First-principles data

Formula; Space group; System; Theory; Remark; Highest zone-center phonon frequency [cm-1]; observed
AgTeF6; Fm-3m; +1.6% biaxial strain in the (111) plane; HSE06; without LO-TO splitting; 495; -
Ti2Pt2NiCuAl2; P-4m2; -1% uniaxial strain along [001]; MACE-MPA-0 (machine-learned potential); without LO-TO splitting; 302; -
ordered SnMoS0.5Se3.5; P3m1; on the lattice of Ti2Mo2SSe7; r2SCAN+rVV10; without LO-TO splitting; 422; -
γ-Si3N4; -; +1.5% uniaxial strain along [111]; GGA-PBEsol; without LO-TO splitting; 938; unstrained Si3N4 (P63/m): highest zone-centre phonon 1047 cm⁻¹ (Raman)
ordered In0.5Al0.25Ga0.25P0.75As0.25; Cm; +1% biaxial strain in the (010) plane; GGA-PBEsol; without LO-TO splitting; 393; -
TiPd7; I4/mmm; +1.2% biaxial strain in the (100) plane; EAM (force field); without LO-TO splitting; 251; -
hexagonal close-packed Ni; -; -; ADP (force field); without LO-TO splitting; 325; -
CdZn5S5Se; P3m1; -; r²SCAN; without LO-TO splitting; 344; -
La2YFe3Si6; C2/m; +3.38% shear strain between [100] and [010]; HSE06; without LO-TO splitting; 416; -
Ge2P2Te5; P-3m1; on the lattice of Ge2As2Te5; LDA; without LO-TO splitting; 263; -
TiRhCuPb; F-43m; -; MACE-MPA-0 (machine-learned potential); without LO-TO splitting; 154; -
HfAuCu4; F-43m; at 2 GPa; GGA-PBEsol; without LO-TO splitting; 354; -
TlAuI2; C2/m; +1% uniaxial strain along [001], other dimensions held; GGA-PBEsol; without LO-TO splitting; 201; -
TaPd; P4/mmm; -; BEEF-vdW; without LO-TO splitting; 173; -
NaAlSe2; R3m; -; GGA-PBEsol; without LO-TO splitting; 378; -
Ba2ScO3; Immm; +0.75% uniaxial strain along [001]; GGA-PBEsol; without LO-TO splitting; 451; -
TiPdNiGa; F-43m; on the lattice of TiPdNiAl; MACE-MPA-0 (machine-learned potential); without LO-TO splitting; 189; -
H; I4/mmm; -; MACE-MPA-0+D3(BJ) (machine-learned potential); without LO-TO splitting; 4361; H2 (P63/mmc): highest zone-centre phonon 4150 cm⁻¹ (coherent Raman spectroscopy of the Q1(0) vibron)
Ta2NbSnS8; Pmm2; on the lattice of Ta2NbVS8; rVV10; without LO-TO splitting; 379; -
Ba2AuCuP2; P-6m2; -; GGA-PBEsol; without LO-TO splitting; 249; -
Pb2AlTaO6; Pmm2; -; GGA-PBEsol; without LO-TO splitting; 731; -
ordered Ga0.5Al1.5BP3; P3m1; -; PET-OMAD-S (machine-learned potential); without LO-TO splitting; 739; -
Sc4Zr; I4/m; -; HSE06; without LO-TO splitting; 219; -
Sc2Pb; P6_3/mmc; -; SevenNet-l3i5 (machine-learned potential); without LO-TO splitting; 192; -